rhombohedral bismuth iodide by vdW-DF -> theoretical smallest direct gap 2.463 eV; vs experiment: smallest direct gap = 1.96 eV (single crystal, spectroscopic ellipsometry)
CrTaTe4 (Pmn21) by rev-vdW-DF2 -> volume 26.6 Å³/atom
CsVBr3 (P63/mmc, #194) by hybrid DFT (HSE06) (remark: not the ground state) -> theoretical widest gap near the Fermi level 3.360 eV, theoretical gap between filled and empty levels 3.360 eV, largest spin moment on one atom 2.669 μB; vs experiment: ordered moment = 1.8 μB (CsNiCl3 type, for V, extrapolated to 0 K, neutron diffraction)
RbKBrI (P4/mmm), (110) surface, 7.1 Å film by PBE+D3(BJ) -> surface energy 0.17 J/m2
NbVO5 (Cm) by DFT (r2SCAN) -> lattice constant a 12.28 Å, lattice constant b 3.703 Å, lattice constant c 4.037 Å
TiSiC2 (P63mc), (10-10) surface, 11.1 Å film by DFT (PBE) -> surface energy 1.73 J/m2
GaAlO3 (R3c, #161), (11-20) surface plane, film 4.9 angstroms in thickness by DFT (PBEsol) -> mean distance to the nearest neighbour 1.834 Å, distance between the film's outermost nuclei 4.259 Å, shortest distance between two atoms 1.758 Å
PbZnSe2 (R3m, #160), nanosheet, 2-layer stack by PBE+D3(BJ) -> cleavage energy 0.34 J/m2